At the PBE level, W shows an elastic constant C44 of 142.4 GPa, a Poisson's ratio (Hill average) of 0.290, a longitudinal speed of sound in a polycrystal of 5.150 km/s, a transverse speed of sound in a polycrystal of 2.803 km/s and an elastic Debye temperature of 368.3 K. Experimentally, W (Im-3m) has a C44 of 161 GPa (single crystal, 293 K), a Poisson's ratio of 0.28 (polycrystal, 295 K), a longitudinal speed of sound of 5410 m/s, a transverse speed of sound of 2890 m/s (298 K, annealed) and a Debye temperature of 315 K (average value).
According to revPBE, InGaAsSb [R3m, No. 160] has a volume of 30.4 Å³/atom.
At the revPBE level, MgCdSn2O6 (magnesium cadmium tin oxide) [R3, No. 146] (at 4 GPa) shows a calculated smallest direct gap of 1.929 eV.
At the PBE level, La2O3 (lanthanum oxide) [P6/mmm, No. 191] ((0001) plane strained biaxially by -1%) shows a calculated band gap of 1.53 eV. As measured, unstrained La2O3 (P-3m1) has a band gap of 5.5 eV (optical edge).
According to PBE+D3(BJ), CuGaO2 [R3m] (-1.2% biaxial strain in the (10-10) plane) has a density of states within about 0.2 eV of the Fermi level of 0.277 states/eV per atom and a mean Fermi velocity of 1.764 10⁵ m/s.
According to MACE-MPA-0+D3(BJ) (machine-learned potential), Al2TeSe [R3m] (remark: without LO-TO splitting) has a top optical phonon of 402 cm-1.
At the PBEsol level, BaSrHf2O6 (barium strontium hafnium oxide) [Pm, No. 6] (lattice fixed to that of BaSrTi2O6) shows a mean distance to the nearest neighbour of 2.127 Å and a mean distance from the Hf site to its 6 nearest neighbours of 1.973 Å.
According to r2SCAN, Ta3Nb3Si2 [R32] (remark: doubtful: it includes the strain energy of another functional's geometry) has an energy of formation of -0.32 eV/atom.
At the PBE level, intermetallic Ag2CuSn [Pmm2, No. 25] ((001) plane strained biaxially by +1%) shows a lattice constant a of 4.765 Å, a lattice constant b of 6.047 Å, a lattice constant c of 5.017 Å, a density of 9.143 g/cm³, a mean distance to the nearest neighbour of 2.871 Å and a shortest distance from Cu to its first shell of neighbours of 2.883 Å.
At the PBE+D3(BJ) level, rock-salt AgCl [Fm-3m] (-1.5% biaxial strain in the (110) plane) shows a volume of 21.0 Å³/atom. Measurements on unstrained AgCl (Fm-3m) find a volume of 21.33 Å³/atom (diffraction).
At the PBEsol level, Ta2NbN3 (tantalum niobium nitride) [P-62m, No. 189] (uniaxial strain ∥ [0001]: +2%) shows a lattice constant a of 5.165 Å, a lattice constant c of 5.909 Å, a density of 12.09 g/cm³, a mean distance to the nearest neighbour of 2.076 Å, a shortest distance from Ta to its first shell of neighbours of 2.029 Å and a longest distance from Ta to its first shell of neighbours of 2.163 Å.
At the PBE level, Rb2PdAgF6 [I4/mmm] (-3% uniaxial strain along [001], other dimensions held) shows a density of states within about 0.2 eV of the Fermi level of 0.377 states/eV per atom.